Calculated properties

Crystal	Space group	Method	Remark	Calculated energy gap [eV]	experimental value
CrFeMgO$_{4}$	P4$_{1}$22, #91	r2SCAN+U	-	2.01	-
HfO$_{8}$P$_{2}$Sr	C2/m, #12	hybrid DFT (HSE06)	-	6.63	-
Bi$_{14}$CrO$_{24}$	P1, #1	r2SCAN+rVV10	-	2.22	-
AuO$_{3}$Se	P-1, #2	hybrid DFT (HSE06)	-	2.28	-
Li2CdGeO4	Pmn21	hybrid DFT (HSE06)	-	4.22	-
HfSeTa	P4/nmm, #129	r2SCAN+D4	-	0.00	-
CsN$_{2}$W	Fd-3m, #227	hybrid DFT (HSE06)	-	0.00	-
Pb3ZrTi2O9	Pmm2	DFT (r2SCAN)	-	2.46	-
Nb$_{2}$O$_{9}$Sr$_{3}$Zn	P-3m1, #164	hybrid DFT (HSE06)	-	4.35	-
InAsO3	Pnma	hybrid DFT (HSE06)	-	3.30	-
SrHf(BO3)2	R-3	an optimally tuned hybrid with spin-orbit coupling	-	8.59	-
C$_{2}$O$_{6}$SrZn	R-3, #148	hybrid DFT (HSE06)	-	6.10	-
Sr2CdSbP	Cmc21	DFT (r2SCAN)	-	0.75	-
B$_{2}$CaO$_{6}$Sn	R-3, #148	G0W0 with spin-orbit coupling	-	7.03	-
HfS$_{5}$SeZr	Pm, #6	optB86b-vdW	-	0.81	-
Br$_{8}$K$_{2}$Sr$_{3}$	C2, #5	hybrid DFT (HSE06)	-	5.60	-
KO$_{5}$TaTi	Pnma, #62	DFT-PBEsol	-	3.15	-
Mg$_{3}$MoO$_{6}$	R-3, #148	hybrid DFT (HSE06)	-	3.77	-
GeIn$_{2}$N$_{4}$Zn	Pmn2$_{1}$, #31	hybrid DFT (HSE06)	-	1.74	-
Mo$_{2}$O$_{8}$Zr	C2/m, #12	DD-r2SCANH with spin-orbit coupling	-	5.21	-
glaserite-type K$_{3}$O$_{8}$TmV$_{2}$	-	hybrid DFT (HSE06)	4f levels left out	4.98	-
GaO$_{6}$SbSr$_{2}$	I4/m, #87	hybrid DFT (HSE06)	-	3.21	band gap 3.52 eV (powder, 295 K, diffuse reflectance)
perovskite CaO$_{3}$Ti	Pnma, #62	hybrid DFT (HSE06)	-	3.95	band gap 3.5 eV (powder)
Hg$_{2}$MgTe$_{3}$	Cc, #9	hybrid DFT (HSE06)	-	1.05	-
AlIn$_{2}$Sb$_{3}$	I-4m2, #119	r2SCAN+rVV10	-	0.67	-
chalcopyrite CdGeAs2	I-42d	hybrid DFT (HSE06)	-	0.52	band gap 0.53 eV
In12(PClF5)(PF6)11	Cm	hybrid DFT (HSE06)	-	5.64	-
ZrW2O8	P-3m1	G0W0 with spin-orbit coupling	-	5.67	ZrW2O8 (P213): optical gap 4.0 eV (at an unstated temperature)
Br$_{3}$CaTl	Cmcm, #63	hybrid DFT (HSE06)	-	4.53	-
Bi$_{5}$NbO$_{15}$TiW	Cc, #9	DFT (r2SCAN)	-	2.40	-
CaCuIr	Imma, #74	DFT (r2SCAN)	-	0.00	-
HgS$_{3}$Zn$_{2}$	Fdd2, #43	G0W0 with spin-orbit coupling	-	2.26	-